Q: What does AM05 give for Li3Lu2ScTe6 in #162?
A: The cell volume per atom is 26.3 A^3/atom.

Task: estimate the SevenNet-0 (machine-learned potential) result for PbF4 (lead tetrafluoride) in #141 (remark: doubtful: it relaxed to a cell whose proportions differ from the given one's by over 8%).
Answer: cell volume per atom 14.8 A^3/atom
When PbF4 (I4/mmm) is measured, the volume is 14.48 Å³/atom (diffraction).

Q: What does SevenNet-0 (machine-learned potential) give for Mo2NbTa3 in #123?
A: The min. optical phonon freq. at Γ (imag. as negative) is 61.72 cm^-1.

Task: estimate the LDA result for La2NaS6Ta in #14 (remark: doubtful: it includes the strain energy of another functional's geometry).
Answer: E_f -1.73 eV/atom